Calculated properties

2H-tungsten diselenide by r2SCAN+D3(BJ) => computed band gap 1.12 eV [experiment: band gap 1.2 eV (layer-type)]
MgHfCu2 [P4/mmm] by r2SCAN => phonon-limited in-plane resistivity ρab at 300 K 23.03 μΩ·cm, phonon-limited resistivity along the c axis at 300 K 17.09 μΩ·cm, electron-phonon mass enhancement parameter λ 0.517, mean free path le of conduction electrons at 300 K 5.854 nm
Hg2Mg3S3Te2 [R3m] by HSE06 => ΔEf -0.87 eV atom⁻¹
Cs5AgBr4 [I4/mmm] by GW (G0W0 from r2SCAN) => computed band gap 3.63 eV
thortveitite (Sc2Si2O7) [C2/m], at 6 GPa by r2SCAN (remark: without LO-TO splitting) => highest phonon wavenumber at q = 0 (without LO–TO splitting) 1192 cm⁻¹
chalcopyrite MgSnP2 by GLLB-SC => computed lowest direct band-gap energy E_dir 2.588 eV
Cs4Cu3AgPo4 [I-42m] by r2SCAN => ΔEf -0.48 eV atom⁻¹
CdZn3Se3Te [Pmm2] by r2SCAN-L => average electron effective mass 0.11 m_0
ordered AlP0.6Sb0.4 [R3m] by PBEsol => V/N 23.7 Å^3/atom
Mg2Be4S3Se3 [P3m1] by PBEsol => bulk modulus K 71 GPa
Ti6VMoC4 [R3m] by PBEsol (remark: without LO-TO splitting) => highest phonon wavenumber at q = 0 (without LO–TO splitting) 742 cm⁻¹
HfAuCu4 [F-43m], +2% biaxial strain in the (001) plane by HSE06 => lowest ω_opt(Γ) (< 0 if imaginary) 86.67 cm⁻¹
InZn2 [R-3m] by PBEsol => basal-plane ρλ 8.440 10⁻¹⁶ Ω m², ρλ along the c-axis 10.65 10⁻¹⁶ Ω m²
HfZnIn [P6_3/mmc] by MACE-MPA-0 (machine-learned potential) => bulk modulus K 95 GPa
CaMg5As4 [P-3m1], -4.5% biaxial strain in the (10-10) plane, other dimensions held by PBEsol => lowest ω_opt(Γ) (< 0 if imaginary) 78.54 cm⁻¹
K2FeGeTe4 [I-42m], +1% uniaxial strain along [001] by r2SCAN (remark: without LO-TO splitting) => highest phonon wavenumber at q = 0 (without LO–TO splitting) 256 cm⁻¹
Ba2CdO3 [Immm], on the lattice of Sr2CdO3 by HSE06 => ⟨dNN⟩ 2.408 Å, average of the 6 shortest interatomic distances from the Ba site 2.576 Å
ZnCd3SSeTe2 [Cm] by MACE-MPA-0 (machine-learned potential) => transverse elastic wave velocity in the polycrystal 1.722 km s⁻¹, Debye temperature ΘD from the average sound velocity 184.4 K
8H-silicon carbide [P6_3mc] by PET-MAD-S 1.6 (machine-learned potential) => V/N 10.4 Å^3/atom [experiment: volume 10.34 Å³/atom (8-layer polytype, diffraction)]
Nb3MoS8 [R3m] by HSE06+D3(BJ) => computed band gap 0.00 eV
silver indium telluride (AgInTe2) [R3m] by PBEsol (remark: metallic, and in good metals electrons carry most of the heat; the lattice part leaves out scattering by electrons, so may be too high) => lowest ω_opt(Γ) (< 0 if imaginary) 25.46 cm⁻¹, isotropic average of the lattice thermal conductivity tensor at 300 K 1.944 W/m-K, basal-plane (⊥ c) lattice thermal conductivity at T = 300 K 2.142 W/m-K, average lattice thermal conductivity of the isotopically pure crystal at 300 K 1.951 W/m-K [experiment: AgInTe2 (chalcopyrite, I-42d): thermal conductivity 0.015 W/(cm K)]
Mg2Rh4GaSi [P4/mmm] by r2SCAN+rVV10 (remark: doubtful: it includes the strain energy of another functional's geometry) => ΔEf -0.80 eV atom⁻¹
CsNaPdH2 [I4mm], +1.5% biaxial strain in the (001) plane, other dimensions held by r2SCAN+D3(BJ)-ATM => strain energy 1.282 meV/atom, mean biaxial stress (tension positive) 0.608 GPa
CrMn2Ni [Fm-3m] by PBEsol+SOC (remark: doubtful) => electronic DOS in a window of about ±0.2 eV centered on the Fermi energy 1.115 states/eV per atom, maximum site-projected spin moment 2.412 μB, largest orbital moment magnitude on any atom 0.040 μB
Mg2Zn3STe4 [R3m] by HSE06 (remark: doubtful: it includes the strain energy of another functional's geometry) => ΔEf -0.86 eV atom⁻¹
CdAl4As4Te [R3m] by PET-OMat-S (machine-learned potential) => lowest ω_opt(Γ) (< 0 if imaginary) 29.62 cm⁻¹, isotropic average of the lattice thermal conductivity tensor at 300 K 8.097 W/m-K, basal-plane (⊥ c) lattice thermal conductivity at T = 300 K 10.86 W/m-K, c-axis component of the lattice thermal conductivity tensor at 300 K 2.581 W/m-K, average lattice thermal conductivity of the isotopically pure crystal at 300 K 8.125 W/m-K
kesterite Cu2ZnGeTe4, -1.5% biaxial strain in the (001) plane, other dimensions held by HSE06 => computed band gap 0.72 eV
MgZrRuAg [P4mm] by PBEsol (remark: without LO-TO splitting) => highest phonon wavenumber at q = 0 (without LO–TO splitting) 286 cm⁻¹
Zr4GeSi [I422] by MACE-MPA-0 (machine-learned potential) => lowest ω_opt(Γ) (< 0 if imaginary) 100.7 cm⁻¹
YRuIr [Imma] by PET-OMAD-S (machine-learned potential) => lowest ω_opt(Γ) (< 0 if imaginary) 69.11 cm⁻¹
InGa3Al2P6 [Pmm2] by PBEsol (remark: doubtful) => total (electronic + ionic) dielectric constant 12.2
B8 beryllium selenide by LDA => energy difference ΔE with respect to the zincblende phase 451.5 meV/atom